Calculated properties

Within DFT (LDA), BaPbTi2O6 (space group Fm-3m) is found to have a cell volume per atom of 12 Å³ per atom. Within DFT-r2SCAN, α-Zr (remark: doubtful) is found to have a Fermi-surface average of v_F of 3.440 10⁵ m/s. InN (space group F-43m) (-3% biaxial strain parallel to (001)) was studied in PET-OMAD-S+D3(BJ) (machine-learned potential), where its cell volume per atom equals 15 Å³ per atom. Measurements on unstrained InN (P63mc) find a volume of 15.39 Å³/atom (diffraction). Cs2AgBiSb2 (space group P-4m2) was studied in PET-MAD-S 1.6 (machine-learned potential) (remark: without LO-TO splitting), where its highest-frequency Γ mode without LO–TO splitting equals 118 cm-1. Ga4AsSb3 (space group P-43m) was studied in DFT-PBEsol, where its bulk modulus equals 55 GPa. InBPAs (space group P3m1) was studied in DFT-PBEsol, where its cell volume per atom equals 19 Å³ per atom. Within SCAN, Mg2AsBr (space group R-3m) (at 10 GPa) is found to have a D(E) averaged from about 0.2 eV below to about 0.2 eV above E_F of 0.177 states/eV per atom and a Fermi-surface average of v_F of 4.052 10⁵ m/s. NiSi2 (space group Fm-3m) (P = 1.5 GPa) was studied in PET-MAD-S 1.6 (machine-learned potential) (remark: without LO-TO splitting), where its highest-frequency Γ mode without LO–TO splitting equals 335 cm-1. Within DFT-PBE, SrAl2ZrO6 (space group P4/mmm) is found to have a lowest optical phonon frequency at Γ (imaginary shown as negative) of -246.9 cm-1. WMo3Ru12 (space group Pmm2) (under uniaxial strain of -3% in the [001] direction) was studied in PET-OMat-S (machine-learned potential), where its cell volume per atom equals 14 Å³ per atom. CdZnGa4O8 (space group F-43m) (under uniaxial strain of +3% in the [001] direction, other dimensions fixed) was studied in DFT-PBEsol, where its mean NN distance equals 2.017 angstrom, its shortest bond length from Ga to its first coordination sphere equals 1.993 angstrom and its distance from Ga to its farthest first-shell neighbor equals 2.077 angstrom. Within PET-OMat-S (machine-learned potential), ScHfNi4 (space group F-43m) (remark: without LO-TO splitting) is found to have a highest-frequency Γ mode without LO–TO splitting of 341 cm-1. Within SevenNet-l3i5 (machine-learned potential), TiTaMo6 (space group P4/mmm) is found to have a formation enthalpy of -0.1 eV per atom. Within PBEsol+D3, Cu2Se (space group Pn-3m) is found to have a theoretical smallest direct gap of 1.715 eV. In the lab, Cu2Se (fluorite, Fm-3m) shows a band gap of 1.2 eV (300 K, direct, uncertain). MgCdZn2Te4 (space group Pm) (-2.25% biaxial strain in the (001) plane) was studied in DFT-PBE, where its distance from Zn to its farthest first-shell neighbor equals 2.671 angstrom and its out-of-plane strain ε_⊥ for the (001) orientation equals 1.897 %. Cd2HgZnS4 (space group P3m1) (P3m1 chemical order, 30% hetero-pairs) was studied in DFT-PBEsol, where its cell volume per atom equals 24 Å³ per atom. CuGaCl4 (space group P2/m) was studied in PBE0+D4, where its theoretical smallest direct gap equals 3.041 eV. GeSi5N8 (space group I-4) (+1.5% biaxial strain parallel to (100)) was studied in DFT-PBE, where its cell volume per atom equals 10 Å³ per atom. Within DFT-PBE, ScBN2 (space group P4/mmm) is found to have a cell volume per atom of 9 Å³ per atom. Sn2GeSiO8 (space group C2/m) was studied in SevenNet-l3i5 (machine-learned potential), where its cell volume per atom equals 11 Å³ per atom. Na2PdO6 (space group R-3) was studied in PET-OMat-S (machine-learned potential) (remark: without LO-TO splitting), where its highest-frequency Γ mode without LO–TO splitting equals 825 cm-1. HfTaO4 (space group I41/a) was studied in revPBE (remark: doubtful), where its D(E) averaged from about 0.4 eV below to about 0.4 eV above E_F equals 0.590 states/eV per atom. Within SevenNet-0 (machine-learned potential), Cs4SnGeBr12 (space group R-3m) is found to have a lowest optical phonon frequency at Γ (imaginary shown as negative) of 14.36 cm-1. LiScNi2O4 (space group P4/mmm) was studied in DFT-PBE, where its D(E) averaged from about 0.4 eV below to about 0.4 eV above E_F equals 0.387 states/eV per atom.